Simulation summary

According to HSE06 hybrid DFT, Ca4TaNbN6 (C2) (remark: doubtful: it includes the strain energy of another functional's geometry) has a formation energy of -1.26 eV/atom.
According to r2SCAN meta-GGA, LaNiPdAs2 (I-4m2) (+0.5% biaxial strain in the (110) plane) (remark: without LO-TO splitting) has a highest Γ-point phonon frequency of 223 cm⁻¹.
At the GGA-PBEsol level, ScIrGa2 (Cmcm, no. 63) (at 6 GPa) shows a mean density of states in a window of roughly ±0.2 eV centred on EF of 0.582 states/eV per atom.
According to TM, YCuP2 (I-4m2) has a mean atomic volume of 17.1 Å³/atom. In experiments on YCuP2 (Cmme), the volume is 17.13 Å³/atom (diffraction).